Al3As2Sb (P3m1), -0.75% uniaxial strain along [0001] / r²SCAN+D3(BJ) / computed energy gap 1.1 eV
HfSnO4 (P4/mmm), under 12 GPa pressure / AM05 / computed lowest direct bandgap 1.013 eV
ordered Sn0.25Ge0.75S (Pm), in the SnGe3Se4 lattice / HSE03 / computed lowest direct bandgap 1.812 eV; vs experiment: Sn0.25Ge0.75S (Pnma): smallest direct gap = 1.43 eV (nanostructure, diffuse reflectance)
Ni3Al4 (C2/m) / GGA-PBEsol / DOS near EF (about ±0.2 eV) 0.489 states/eV per atom
PbTi2SnS6 (P4/mmm) / MACE-MPA-0 (machine-learned potential) / enthalpy of formation -0.7 eV atom⁻¹
PbHfO3 (Pm-3m), on the lattice of PbTiO3 / GGA-PBEsol / electron band mass 0.24 m₀
ordered Ta0.5Nb0.5N (Imm2) / PET-OMAD-S (machine-learned potential) (remark: without LO-TO splitting) / highest-frequency Γ mode without LO–TO splitting 555 cm^-1
K2PtC2 (P-3m1) / r2SCAN meta-GGA / theoretical density 4.161 g/cc / mean nearest-neighbour distance 2.103 Å / unit cell dimension a 5.134 Å / cell length c 5.198 Å / average of the 15 shortest interatomic distances from the K site 3.533 Å; vs experiment: a = 5.123 Å (298 K, neutron powder diffraction)
Y6ScInN8 (C2/m) / GGA-PBE / computed energy gap 0.5 eV
CsGdMnSe3 (Cmcm) / PBE+U / magnetization M 0.0 μB per atom
Cs2AgAuI3Cl3 (Amm2), Amm2 order with 67% unlike pairs / PBEsol+D3(BJ) (remark: doubtful: it includes the strain energy of another functional's geometry) / energy relative to the Fmm2 ordering -12.07 meV atom⁻¹
InGa3N3As (P3m1) / GGA-PBEsol / theoretical density 6.157 g/cc / mean nearest-neighbour distance 2.041 Å / unit cell dimension a 3.439 Å / cell length c 11.61 Å / average of the 4 shortest interatomic distances from the N site 2.066 Å